Simulation summary

PdWV (P4/nmm) was studied in DFT-PBEsol, where its volume equals 14 Å³ per atom.
Within DFT-PBEsol, NdTeCl (P4/nmm) is found to have a volume of 26 Å³ per atom.
Within DFT-PBEsol, Sn2Mg2Ba (P4/nmm) is found to have a volume of 29 Å³ per atom.
Within DFT-PBEsol, Cu7Pt5 (Cmmm) is found to have a volume of 13 Å³ per atom.
Sr3PdP4 (Immm) was studied in DFT-r2SCAN, where its volume equals 25 Å³ per atom.
MgZnSi2P4 (I-4) was studied in DFT-PBEsol, where its volume equals 20 Å³ per atom.
Within MACE-MPA-0 (machine-learned potential), RhNb5 (P2/m) is found to have a volume of 17 Å³ per atom.
Pd2SrSb (Pnma) was studied in PET-OMat-S (machine-learned potential), where its volume equals 23 Å³ per atom.
Within DFT-r2SCAN, PbZn2SiAs4 (Fmm2) is found to have a volume of 24 Å³ per atom.
Within SevenNet-l3i5+D3(BJ) (machine-learned potential), Sn3K2Te5 (C2/m) is found to have a volume of 35 Å³ per atom.
Within DFT-PBEsol, BiTa3K4O12 (Im-3m) is found to have a volume of 13 Å³ per atom.
Within DFT-r2SCAN, TiNb2Ba3O9 (P-3m1) is found to have a volume of 13 Å³ per atom.
Ir4Sb3AsTe4 (P1) was studied in DFT-PBEsol, where its volume equals 21 Å³ per atom.
Sn2Cd2P3Sb (C2) was studied in DFT-r2SCAN, where its volume equals 28 Å³ per atom.
Sc2NO (C2/c) was studied in SevenNet-l3i5 (machine-learned potential), where its volume equals 11 Å³ per atom.
Cd5Mg3Si4 (P-43m) was studied in DFT-PBEsol, where its volume equals 21 Å³ per atom.
Sr8Te3Se3 (C2/m) was studied in PET-OMAD-S (machine-learned potential), where its volume equals 37 Å³ per atom.
Within DFT-r2SCAN, In2ScCu3O6 (C2/m) is found to have a volume of 13 Å³ per atom.
Within MACE-MPA-0 (machine-learned potential), BiInCuCo (Pmc21) is found to have a volume of 18 Å³ per atom.
Bi2AuCa (P4/nmm) was studied in PET-MAD-S 1.6 (machine-learned potential), where its volume equals 27 Å³ per atom.
Within LAK, Rh3IrHf4As4 (P-43m) is found to have a volume of 19 Å³ per atom.
Within DFT-r2SCAN, Y4CN (Imma) is found to have a volume of 22 Å³ per atom.
RbCsO (R3m) was studied in SevenNet-l3i5 (machine-learned potential), where its volume equals 37 Å³ per atom.
In12Os3Fe (Amm2) was studied in DFT-PBEsol, where its volume equals 22 Å³ per atom.
Within DFT-r2SCAN, In5As3PSb (P1) is found to have a volume of 29 Å³ per atom.
Within PET-OMat-S+D3(BJ) (machine-learned potential), Al4Se3S3 (Cm) is found to have a volume of 21 Å³ per atom.
Sn2GaInBa3 (Imm2) was studied in DFT-PBEsol, where its volume equals 35 Å³ per atom.
AlNaFr2Cl6 (Fm-3m) was studied in DFT-r2SCAN, where its volume equals 28 Å³ per atom.
α-tin (Fd-3m) was studied in PET-OMAD-S (machine-learned potential), where its volume equals 35 Å³ per atom. As measured, it has a volume of 34.19 Å³/atom (diffraction).
CoTiO3 (R-3) was studied in DFT-PBEsol, where its volume equals 10 Å³ per atom. As measured, it has a volume of 10.31 Å³/atom (diffraction).
Within PET-OMat-S (machine-learned potential), In2Cu2PbMg2 (C2/m) is found to have a volume of 21 Å³ per atom.
AlCu3Ti2 (P63/mmc) was studied in EAM (force field), where its volume equals 14 Å³ per atom.